First-principles data

cubic LiRh2Mg (space group #225) was studied in PBEsol+DMFT, where its maximum dynamically screened moment of a d shell in the paramagnetic state equals 0.133 μB, its largest instantaneous d-electron local moment equals 1.056 μB and its mass enhancement m*/m equals 1.283.
Within HSE06 hybrid DFT, rhombohedral CsBa2O6At (space group #148) is found to have a K_0 of 43 GPa.
Within DFT-LDA, rhombohedral CoPtGe2Si2 (space group #166) (lattice parameters set to CoNiGe2Si2 values) is found to have a density of states within about 0.2 eV of the Fermi energy of 0.192 states/eV per atom.
Within DFT (PBEsol), cubic Y4Pd3PtBi4 (space group #215) is found to have a volume per atom of 24.3 Å³/atom.
Cu3Al (space group P63/mmc) was studied in EAM (force field), where its relative energy E_rel (reference: Fm-3m structure) equals -87.14 meV per atom.
tetragonal LaZn3Al (space group #107) was studied in DFT-LDA, where its volume per atom equals 18.6 Å³/atom.
Within HSE06 hybrid DFT, Cu2HgGeSSe3 (space group Cm) (at 2 GPa) is found to have a calculated energy gap of 0.75 eV.
CdHg2Se2Te (space group Cmc21) was studied in SOGGA11-X, where its calculated smallest direct gap equals 2.070 eV.
Within DFT-LDA, Ca3In2Sn (space group Cmmm) (remark: doubtful) is found to have a density of states within about 0.2 eV of the Fermi energy of 0.366 states/eV per atom.
Within LAK, orthorhombic Nb3In (space group #63) (remark: doubtful: it includes the strain energy of another functional's geometry) is found to have a relative energy E_rel (reference: P4/mmm structure) of 6.61 meV per atom.
In the lab, unstrained Si (Cmcm) shows a smallest direct gap of 1.39 eV (powder, optical absorption edge). Within GFN1-xTB (tight binding), open-framework Si (Si24) ([010], [001] shear strain component = +2.25%) is found to have a calculated smallest direct gap of 0.539 eV.
orthorhombic Al2Ga2SbAs3 (space group #25) (-0.75% isotropic strain within the (001) plane) was studied in DFT-LDA, where its calculated energy gap equals 0.48 eV.
Ti2W2CN (space group I-4m2) was studied in r2SCAN meta-GGA, where its enthalpy of formation equals -0.63 eV per atom.
Within r2SCAN meta-GGA, triclinic Ti5W (space group #2) is found to have a lowest optical phonon frequency at Γ (imaginary shown as negative) of 115.0 1/cm.
orthorhombic MgZn4S3Te2 (space group #44) was studied in r2SCAN meta-GGA, where its ε_s equals 9.2.
NbCoSi (space group P4/nmm) was studied in HSE06 hybrid DFT, where its second-order elastic constant C33 equals 444.5 GPa, its second-order elastic constant C44 equals 123.0 GPa, its Hill-averaged Poisson ratio equals 0.254, its polycrystalline longitudinal sound velocity equals 7.483 km/s, its polycrystalline transverse sound velocity equals 4.298 km/s and its Debye temperature from elastic constants equals 601.8 K.